Computed values

Task: estimate the rSCAN result for a (110)-oriented surface of ordered Ba0.75Sr0.25 (Fm-3m) (13.7 Å thin film).
Answer: work function φ 2.58 eV

Q: What does GGA-PBE give for CoNi2TeO6 (R3)?
A: The largest atomic spin magnetic moment is 2.486 μB.

In the lab, Sb2Se3 (Pnma) shows a volume of 26.92 Å³/atom (diffraction).
Task: estimate the PET-OMat-S+D3(BJ) (machine-learned potential) result for Sb2Se3 (antimony(III) selenide) (Pnma).
Answer: volume 26.4 Å^3/atom

Task: estimate the GGA-PBEsol result for the (11-20) surface of SnSeTe (P3m1) (8.3 Å film).
Answer: work function φ 4.83 eV

Q: What does r2SCAN meta-GGA give for Hg substituting for In in Sc2InN3 (P-3m1) (under +3% of biaxial strain in the (0001) plane ({111} on the underlying cubic axes), 1 in 4) (remark: doubtful: the moment doesn't fit the electron count, so bands are partly filled on this k-mesh)?
A: The total magnetization of the cell is 0.619 μB and the largest atomic spin magnetic moment is 0.070 μB.

Task: estimate the PBE0 result for ordered AlP0.4As0.4Sb0.2 (Imm2).
Answer: computed maximum gap around the Fermi energy 2.356 eV and computed electronic gap between occupied and empty levels 2.356 eV

Q: What does WC give for a (111)-oriented surface of L12 Ni3Fe (10.2 Å thin film)?
A: The average DOS within approximately ±0.2 eV of the Fermi level is 0.857 states/eV per atom, the degree of spin polarisation around EF is -62.42 % and the largest atomic spin magnetic moment is 2.967 μB.

Q: What does GGA-PBEsol give for a (110) film of CdZnTe2 (about 9 Å thick, with Se for the outermost Te)?
A: The computed minimum direct band gap is 1.256 eV.